| formula | space group | measured | functional | result |
|---|---|---|---|---|
| tetragonal Ca2ScRh4As3 | P-4m2 | - | DFT (r2SCAN) | interband ε2 (0.5 eV) 49; interband ε2 (0.75 eV) 51; interband ε2 (1 eV) 26; interband ε2 (1.25 eV) 20; interband ε2 (1.5 eV) 13; interband ε2 (2 eV) 16 |
| tetragonal FeCu4Au5 | P4/mmm | - | DFT (r2SCAN) | plasma frequency 6.11 eV; rms Fermi velocity 7.60 ×10⁵ m/s; resistivity times mean free path 10.6 ×10⁻¹⁶ Ω m²; lowest plasma frequency 4.55 eV; highest plasma frequency 6.76 eV; resistivity times mean free path along best axis 8.53 ×10⁻¹⁶ Ω m² |
| ZrTiCo | P4/nmm | - | DFT (r2SCAN) | nearest neighbours (Zr–Co) 2.40 Å; nearest neighbours (Ti–Co) 2.44 Å |
| orthorhombic V5MnRu6 | Cmmm | - | DFT (r2SCAN) | electrons per atom (filled shells, V 3d) 3.8; band centre from the Fermi level (filled shells, V 3d) -2.80 eV; electrons per atom (filled shells, Mn 3d) 5.5; band centre from the Fermi level (filled shells, Mn 3d) -3.11 eV; electrons per atom (filled shells, Ru 4d) 7.3; band centre from the Fermi level (filled shells, Ru 4d) -3.47 eV |
| orthorhombic Li13Si4 | Pbam | volume = 15.83 Å³/atom (diffraction) | DFT (r2SCAN) | volume 15.6 Å³ per atom |
| Mg2TaMoO6 | R3 | - | r2SCAN+U shifted to the HSE06 gap | refractive index at 589 nm (across c) 2.22; refractive index at 589 nm (along c) 2.23 |
| monoclinic PdPtZn | Pm | - | DFT (r2SCAN) | shear modulus 64.7 GPa; Young's modulus 175 GPa; Poisson ratio 0.35; density 14.1 g/cm³; hydrostatic bulk modulus 195 GPa; universal anisotropy index 0.75 |
| MgMn3Rh4 | Pmmm | - | DFT (r2SCAN) | nearest neighbours (Mn–Rh) 2.61 Å; nearest neighbours (Mg–Rh) 2.63 Å |